First-principles data

Compound & Space group & System & Functional & Remark & Result & expt. \\
\hline
stannite Cu$_{2}$HgSiTe$_{4}$ & I$\bar{4}$2m & - & phonons at Γ and the response to a field (r2SCAN+rVV10) & - & static dielectric constant used in AMSET 16.8; effective polar optical phonon energy 12 meV & - \\
ScSbTe$_{3}$ & Fddd & - & HSE06 hybrid DFT & - & computed bandgap 0.8 eV & - \\
NaPt$_{2}$S$_{3}$ (sodium platinum sulfide) & R$\bar{3}$m & (0001) surface plane & RPBE & relaxed again to a volume 10% larger than its try's & ΔE_H$_{2}$O* (RPBE) -0.54 eV & - \\
SrLaRh$_{2}$O$_{6}$ (strontium lanthanum rhodium oxide) & Pmn2$_{1}$ & - & r2SCAN meta-GGA & - & formation energy from the elements -2.1 eV atom⁻¹ & - \\
SrAl$_{2}$GeO$_{6}$ & P2$_{1}$/c & - & r2SCAN, without spin-orbit coupling, over all directions & - & effective mass of electrons 0.43 m₀ & - \\
NaGaSnP$_{2}$ (sodium gallium tin phosphide) & P6$_{3}$mc & temperature: 300, mass of: Na, mass: 7.0 & Boltzmann equation in r2SCAN+rVV10, with Na's mass set to 7 & - & relative coherence contribution to the lattice thermal conductivity at room temperature (BTE, r2SCAN, one element's mass changed) 1.37 %; four-phonon scattering fraction for heat-carrying modes at room temperature from the Boltzmann transport equation with r2SCAN and an altered atomic mass for one element 7.8 %; κ-weighted median phonon MFP at room temperature with mass substitution on one element (Boltzmann transport, r2SCAN meta-GGA) 31.3 nm; BTE-calculated LTC along the a axis at room temperature using r2SCAN with one element assigned a different mass 8.82 W m-1 K-1; b-axis lattice thermal conductivity at room temperature (BTE, r2SCAN) with the atomic mass of one element changed 8.82 W m-1 K-1; r²SCAN Boltzmann transport lattice thermal conductivity κ$_{lat}$ along c at room temperature with an artificial mass for one element 1.64 W m-1 K-1 & - \\
Cs$_{5}$As$_{6}$I & P$\bar{6}$m2 & - & r2SCAN+rVV10 & - & magnetic moment 0.0 μ_B/atom & - \\
AlGeO$_{3}$ & P6$_{3}$/mcm & - & G0W0 with spin-orbit coupling & - & computed bandgap 6.3 eV & - \\
intermetallic Ag$_{4}$Au$_{4}$Cd & I4/mmm & - & r2SCAN meta-GGA & - & volume per atom 18 Å^3/atom & - \\
(NO2)B2F7 & C2 & - & r2SCAN+rVV10 & - & volume per atom 12 Å^3/atom & - \\
intermetallic Cu$_{2}$In$_{3}$Al & R3m & - & r2SCAN meta-GGA & - & volume per atom 19 Å^3/atom & - \\
intermetallic Rh$_{2}$Ir & P6$_{3}$/mmc & - & r2SCAN meta-GGA & - & modulus of rigidity (G) 164 GPa; E-modulus 418 GPa & - \\
MgSnAs$_{2}$ (magnesium tin arsenide) & P$\bar{4}$m2 & - & HSE06 hybrid DFT & - & computed bandgap 0.7 eV & - \\
intermetallic Ba$_{2}$Pt$_{2}$Au & Immm & - & r2SCAN meta-GGA & - & volumetric mass density 10.96 g/cc; energy above the lowest-energy combination of other phases 52 meV atom⁻¹; cohesive energy E$_{c}$ 4.58 eV atom⁻¹; D(E$_{F}$) 0.32 per eV per atom & - \\
Sn3GeTe4 & R3m & - & HSE06 hybrid DFT & - & computed minimum direct energy gap 0.33 eV & - \\
Na$_{2}$TlCl$_{5}$ (sodium thallium chloride) & Cmcm & - & HSEsol & without LO-TO splitting & highest Γ-point phonon frequency 296 cm-1 & - \\
CuGaGeTe4 & I-4 & temperature: 300 & derived from AMSET without the carriers' screening of phonons (r2SCAN's bands fitted to HSE06's, with spin-orbit coupling), and from the phonons' Boltzmann equation (r2SCAN) & - & n-type zT_max at 600 K with κ$_{lat}$ extrapolated from 300 K 0.4 & - \\
VTc & Pm-3m & - & r2SCAN meta-GGA & - & formation energy from the elements -0.5 eV atom⁻¹ & - \\
Tl$_{2}$CaSe$_{2}$ (thallium calcium selenide) & R$\bar{3}$m & temperature: 300 & Boltzmann equation in r2SCAN+rVV10 & - & average lattice thermal conductivity at room temperature from the Boltzmann transport equation with r2SCAN 1.17 W m-1 K-1; minimum principal component of κ$_{ph}$(300 K) from the BTE at the r²SCAN level 0.94 W m-1 K-1; max/min LTC anisotropy at room temperature (DFT-r2SCAN + BTE) 1.37; ⟨Γ/ω⟩ (phonon BTE, r2SCAN, 300 K) 4.15 %; off-diagonal share of the lattice thermal conductivity at room temperature from r2SCAN Boltzmann transport 10.34 % & - \\
Y$_{4}$ZrN$_{3}$Cl$_{4}$ & R$\bar{3}$m & - & r2SCAN+D4 & - & energy width of the hyperbolic regime 1.23 eV; C* (CIE L*C*h) 16; L* colour parameter 63; red–green coordinate a* -6; b* value 14; lowest principal plasma energy 0.05 eV & - \\
CrB-type ScSi & Cmcm & - & DFT (PBEsol) & - & 300 K nanowire resistivity for a square cross section 8 nm on a side 13.2 μΩ·cm & - \\
AlSiCN & P3m1 & - & GW (G0W0@r2SCAN) & - & computed bandgap 4.9 eV & - \\
GaS & Pnnm & temperature: 300 & HSE06 hybrid DFT & - & largest principal value of the lattice thermal conductivity tensor at room temperature (HSE06, phonon BTE) 13.24 W m-1 K-1; orientation-averaged phonon thermal conductivity at room temperature excluding phonon-isotope scattering (BTE with the HSE06 hybrid functional) 11.00 W m-1 K-1; 4ph share of the total scattering rate of heat-carrying phonons at room temperature (HSE06 phonon BTE) 6.8 %; phonon mean-free-path at a normalised accumulated thermal conductivity of 0.5 at room temperature (Peierls–Boltzmann equation, HSE06) 111.7 nm; lattice thermal conductivity along the a axis at room temperature from the Boltzmann transport equation with HSE06 6.59 W m-1 K-1; phononic thermal conductivity κ$_{ph}$ parallel to the crystallographic b axis at room temperature from the BTE at the HSE06 level 12.86 W m-1 K-1 & GaS (P63/mmc): thermal conductivity = 10 W/(m K) (single crystal, in the basal plane, 295 K, steady-state heat flow) \\
TiVO4 & Aem2 & - & r2SCAN, with HSE06's ε∞ & - & highest zone-centre vibrational frequency including the LO shift 1018 cm-1; largest principal refractive index 2.39 & - \\
RbBiS$_{2}$ (rubidium bismuth sulfide) & R$\bar{3}$m & - & r2SCAN meta-GGA & - & volume per atom 29 Å^3/atom & - \\
intermetallic ScHfPd$_{6}$ & Fm$\bar{3}$m & - & r2SCAN meta-GGA & - & magnetic moment 0.0 μ_B/atom & - \\
K5(O2)Br3 & Pcca & - & r2SCAN+rVV10 & - & magnetic moment 0.0 μ_B/atom & - \\
intermetallic Ca$_{2}$YNi & Cmcm & - & r2SCAN, from the Fermi surface & - & mean plasma frequency 2.82 eV & - \\
SnGeTe$_{2}$ & R3m & - & HSE06 hybrid DFT & - & computed bandgap 0.5 eV & - \\
Ca$_{2}$ScIn$_{2}$GaO$_{8}$ & Pmc2$_{1}$ & - & HSE06 hybrid DFT & - & formation energy from the elements -2.5 eV atom⁻¹ & - \\
wurtzite LiCl & - & (21$\bar{3}$0) surface plane & r2SCAN meta-GGA & - & surface energy γ 0.3 J m⁻² & - \\
intermetallic MgRu$_{2}$Ir$_{3}$ & P$\bar{6}$m2 & - & r2SCAN meta-GGA & - & volume per atom 14 Å^3/atom & - \\